Calculated properties

r²SCAN gives BaAlSi (P-6m2) a density of states within about 0.2 eV of the Fermi level of 0.477 states/eV per atom, a mean Fermi velocity of 4.734 10⁵ m/s, a shear modulus (Hill average) of 40.34 GPa, a Young's modulus (Hill average) of 95.93 GPa, an elastic constant C11 of 121.8 GPa and an elastic constant C12 of 31.47 GPa. LDA gives hexagonal close-packed osmium a density of states within about 0.2 eV of the Fermi level of 0.590 states/eV per atom, a mean Fermi velocity of 8.055 10⁵ m/s, a Drude plasma energy (mean over directions) of 8.627 eV, a Drude plasma energy (in the basal plane) of 8.143 eV, a Drude plasma energy (along c) of 9.523 eV and a resistivity times mean free path, ρλ (mean over directions) of 5.467 10⁻¹⁶ Ω m². r²SCAN gives B1 lanthanum monosulfide a density of states within about 0.2 eV of the Fermi level of 0.552 states/eV per atom, a mean Fermi velocity of 7.264 10⁵ m/s, a Drude plasma energy (mean over directions) of 5.841 eV and a resistivity times mean free path, ρλ (mean over directions) of 11.25 10⁻¹⁶ Ω m². GGA-PBE predicts that cubic lanthanum dihydride has a density of states within about 0.2 eV of the Fermi level of 0.313 states/eV per atom and a mean Fermi velocity of 5.194 10⁵ m/s. GGA-PBE predicts that LaIrSi3 (I4mm) has a density of states within about 0.2 eV of the Fermi level of 0.331 states/eV per atom. r²SCAN gives TiZrN2 (P-6m2) (on the lattice of HfZrN2) a density of states within about 0.2 eV of the Fermi level of 0.319 states/eV per atom, a Drude plasma energy (mean over directions) of 3.990 eV, a Drude plasma energy (in the basal plane) of 3.074 eV, a Drude plasma energy (along c) of 5.372 eV, a resistivity times mean free path, ρλ (mean over directions) of 15.66 10⁻¹⁶ Ω m² and a resistivity times mean free path, ρλ (in the basal plane) of 26.46 10⁻¹⁶ Ω m². GGA-PBEsol predicts that gold (-1% biaxial strain in the (001) plane) has a density of states within about 0.2 eV of the Fermi level of 0.284 states/eV per atom, a mean Fermi velocity of 13.38 10⁵ m/s, a Drude plasma energy (mean over directions) of 8.926 eV, a Drude plasma energy (in the basal plane) of 8.913 eV, a Drude plasma energy (along c) of 8.953 eV and a resistivity times mean free path, ρλ (mean over directions) of 8.368 10⁻¹⁶ Ω m². In experiments on unstrained Au (Fm-3m), the plasma energy is 9 eV and the plasma energy is 9.03 eV. GGA-PBEsol gives rock-salt tantalum monocarbide (Fm-3m) a density of states within about 0.2 eV of the Fermi level of 0.311 states/eV per atom, a mean Fermi velocity of 9.643 10⁵ m/s, a Drude plasma energy (mean over directions) of 8.320 eV and a resistivity times mean free path, ρλ (mean over directions) of 6.901 10⁻¹⁶ Ω m². When TaC (Fm-3m) is measured, the plasma energy is 7.9 eV (fit to optical phase data). GGA-PBEsol gives W3Ru (Pm-3m) a density of states within about 0.2 eV of the Fermi level of 0.954 states/eV per atom, a mean Fermi velocity of 5.931 10⁵ m/s, a Drude plasma energy (mean over directions) of 8.279 eV and a resistivity times mean free path, ρλ (mean over directions) of 4.945 10⁻¹⁶ Ω m². GGA-PBEsol predicts that B2 MgAg (Pm-3m) (+2.4% biaxial strain in the (110) plane, other dimensions held) has a density of states within about 0.2 eV of the Fermi level of 0.287 states/eV per atom, a mean Fermi velocity of 12.62 10⁵ m/s, a Drude plasma energy (mean over directions) of 8.378 eV, a resistivity times mean free path, ρλ (mean over directions) of 9.332 10⁻¹⁶ Ω m² and a mean in-plane stress, positive in tension of 3.650 GPa. AM05 predicts that HfNbC (R3m) has a density of states within about 0.2 eV of the Fermi level of 0.652 states/eV per atom and a mean Fermi velocity of 3.871 10⁵ m/s. LDA gives L10 PtZn a density of states within about 0.2 eV of the Fermi level of 0.209 states/eV per atom and a mean Fermi velocity of 11.55 10⁵ m/s. GGA-PBE gives LaAl2Ge2 (P-3m1) a density of states within about 0.2 eV of the Fermi level of 0.371 states/eV per atom. optB88-vdW gives AgCuAl (P3m1) a density of states within about 0.2 eV of the Fermi level of 0.310 states/eV per atom and a mean Fermi velocity of 9.448 10⁵ m/s. GGA-PBEsol gives AuInBi (P4/nmm) (remark: doubtful) a density of states within about 0.2 eV of the Fermi level of 0.400 states/eV per atom. GGA-PBE gives Ti2TaRu3 (P4/mmm) (remark: doubtful) a density of states within about 0.2 eV of the Fermi level of 0.566 states/eV per atom.